r2SCAN gives the (100) surface plane of lautite (CuAsS) (17.1 Å film) an electron affinity χ of 4.3 eV.

LDA gives a (0001) slab of silicon nitride (about 7 Å thick) an electron affinity χ of 4.4 eV.

r2SCAN predicts that TlAlSSe(112̄0) (R3m, No. 160) (7.3 Å film) has an electron affinity χ of 4.2 eV.

HSE06 predicts that In₃P₂As(112̄0) (P3m1, No. 156) (4.2 Å film) has an electron affinity χ of 3.3 eV.

LDA gives SrAgAs(112̄0) (P6₃/mmc, No. 194) (8.9 Å film) an electron affinity χ of 3.7 eV.

rev-vdW-DF2 gives a nanosheet of indium(I) bromide (Cmcm, No. 63) (2 layers) an electron affinity χ of 3.2 eV.

PBEsol gives ordered Mg₀.₅Zn₀.₅O(010) (Cm, No. 8) (6.5 Å film) an electron affinity χ of 3.6 eV.

HSE06@PBE gives chalcopyrite silver gallium sulfide(110) (4.1 Å film) an electron affinity χ of 3.6 eV.

vdW-DF-cx predicts that a nanosheet of 2H-WSSe (P6₃mc, No. 186) (2 layers) (remark: doubtful) has an electron affinity χ of 3.5 eV.

LAK gives the (001) surface of anatase-type SnO2 (I41/amd) (5.2 Å film) an electron affinity χ of 6.6 eV. Experimentally, SnO2 (P42/mnm) has an electron affinity of 4.8 eV.

PBEsol predicts that CuPt-ordered GaP₀.₅As₀.₅(112̄0) (5.9 Å film) has an electron affinity χ of 5.0 eV.

PBEsol predicts that α-tin monosulfide(010) (6.0 Å film) (remark: doubtful) has an electron affinity χ of 4.2 eV. Experiment gives SnS (Pnma) an electron affinity of 3.65 eV (single crystal, 300 K, XPS and IPES).

r2SCAN+D3(BJ) gives a nanosheet of MgZnAsCl (P3m1, No. 156) (1 layer) (remark: doubtful) an electron affinity χ of 2.6 eV.

LDA+SOC gives Te₂Se(100) (C2, No. 5) (10.8 Å film) an electron affinity χ of 4.4 eV.

r2SCAN gives GeTiO₄(100) (P4̄2₁m, No. 113) (6.8 Å film) an electron affinity χ of 5.5 eV.

RPBE predicts that O3-NaScO₂(112̄0) (R3̄m, No. 166) (6.3 Å film) has an electron affinity χ of 0.8 eV.

PBEsol+D3(BJ) gives InBP₂(112̄0) (R3m, No. 160) (3.6 Å film) an electron affinity χ of 4.1 eV.

PBE0@PBE predicts that a (001) film of GeO2 (about 11 Å thick) has an electron affinity χ of 5.3 eV.

PBEsol gives ordered In₀.₇₅Ga₀.₂₅N(112̄0) (R3m, No. 160) (3.4 Å film) an electron affinity χ of 4.3 eV.

PBE gives the (110) surface of zinc-blende ZnS (F-43m) (3.8 Å film) an electron affinity χ of 3.3 eV. In experiments on the (110) surface of ZnS (F-43m), the electron affinity is 3.8 eV ((110) face, photoemission ionisation energy minus band gap).

PBE gives ordered Si₀.₇₅Ge₀.₂₅(010) (Cc, No. 9) (10.1 Å film, hydrogen-capped) an electron affinity χ of 3.9 eV.

PBE gives InGaMgO₄(112̄0) (R3m, No. 160) (5.0 Å film) an electron affinity χ of 4.2 eV.

HSE03 gives thallium monoselenide(101) (I4/mcm, No. 140) (10.3 Å film) (remark: doubtful: the cells may differ in a second way, such as a distortion that only some of them made, so their differences needn't come from the stated change) an electron affinity χ of 4.3 eV.

WC gives a (110) slab of indium arsenide (about 9 Å thick) an electron affinity χ of 3.9 eV.

MS2 gives gallium phosphide(110) (15.6 Å film) an electron affinity χ of 4.2 eV. As measured, the (110) surface of GaP (F-43m) has an electron affinity of 3.45 eV (single crystal, (110) face, cleaved surface, approximate preliminary value, photoemission).

PBE predicts that the (001) surface of Mg4ZnO5 (Immm) (15.1 Å film) has an electron affinity χ of 2.9 eV.

PW91 predicts that anatase hafnium oxide(001) (7.9 Å film) has an electron affinity χ of 2.3 eV. Experiment gives HfO2 (phase not stated) an electron affinity of 2.5 eV.

PBEsol+D3 gives ordered Ga₀.₅Al₀.₅Sb(112̄0) (R3m, No. 160) (6.6 Å film) an electron affinity χ of 4.6 eV.

optB88-vdW gives a nanosheet of ordered W₀.₅Mo₀.₅SSe (Cm, No. 8) (1 layer) an electron affinity χ of 4.2 eV.

PBE predicts that ordered ZnS₀.₄Se₀.₄Te₀.₂(100) (Imm2, No. 44) (6.0 Å film) has an electron affinity χ of 3.2 eV.

optB86b-vdW predicts that a nanosheet of ordered In₀.₅Ga₀.₅S₀.₅Se₀.₅ (R3m, No. 160) (1 layer) (remark: doubtful) has an electron affinity χ of 4.2 eV.

LDA gives a nanosheet of ordered W₀.₅Mo₀.₅O₃ (Pm, No. 6) (1 layer) (remark: doubtful) an electron affinity χ of 7.3 eV.